Simulation summary

* C2 Mo1 V1 (R3̄m, no. 166): GGA-PBE density of states within about 0.2 eV of the Fermi energy 0.558 states/eV per atom, average band velocity magnitude at EF 5.133 10⁵ m/s
* Br1 Co1 S1 (Pmmn, no. 59): rVV10 theoretical band-gap energy 0.00 eV
* alpha-PbO2-type tin dioxide: PET-OMat-S (machine-learned potential) V/N 12.4 A^3/atom [measured: SnO2 (P42/mnm): volume = 11.91 Å³/atom (diffraction)]
* MgZn3O4 (Cc), -3% biaxial strain in the (001) plane: GGA-PBEsol V/N 11.5 A^3/atom